First-principles data

I2Li4Se2Sr in P4/mmm by LAK → computed direct gap E_g,dir 2.502 eV
Ba3Ti2SnO9 in Cmmm, +2.4% uniaxial strain along [100], other dimensions held by r2SCAN+D3(BJ)-ATM (remark: doubtful) → hole effective mass (harmonic mean over directions) 1.267 m_0
CN4Ta2W3 in I4/mmm by PET-MAD-S 1.6 (machine-learned potential) → compression modulus 311 GPa
Pb3HfNb2O9 in Cmmm, on the lattice of Pb3HfTi2O9 by GGA-PBE → electronic DOS in a window of about ±0.4 eV centered on the Fermi energy 0.280 states/eV per atom
Si4Ti3Zr in Cmc2_1, +3% biaxial strain in the (100) plane by PET-OMat-S (machine-learned potential) → cell volume per atom 16.3 Å³/atom
InAl4Sb5 in R3m, at 3 GPa by GGA-PBEsol → hole effective mass (harmonic mean over directions) 0.188 m_0
cubic double perovskite strontium zinc tungstate, at 2 GPa by GLLB-SC (remark: doubtful) → hole effective mass (harmonic mean over directions) 0.769 m_0
BiNaO6Zr2 in P4mm by HSE06@PBE → computed band gap 4.31 eV
CoNiRuSi6 in P3m1 by PET-OMat-S (machine-learned potential) → elastic modulus C44 47.77 GPa
hcp Hf in P63/mmc by AM05 → cell volume per atom 21.6 Å³/atom [expt.: volume = 22.35 Å³/atom (diffraction)]
Cd2Se4TeZn3 in Imm2, +3% biaxial strain in the (001) plane by DFT-LDA (remark: doubtful: the gap is so narrow that the bands may be inverted) → m_e* 0.04 m_0
PtSi2Zr in Pmn2_1 by GGA-PBE → cell volume per atom 15.9 Å³/atom
CrNbO4 (chromium niobate) in Cmcm by SCAN (remark: not the ground state) → m_e* 0.83 m_0
ScCu2InO4 in C2/m, -3% biaxial strain in the (001) plane, other dimensions held by DFT-LDA → avg. in-plane stress (+ = tension) -13.89 GPa
BiBrGa2 in R3m by GLLB-SC (remark: doubtful) → hole effective mass (harmonic mean over directions) 0.170 m_0
L12 Fe3Ni by PET-OMat-S (machine-learned potential) → formation energy from the elements 0.05 eV atom⁻¹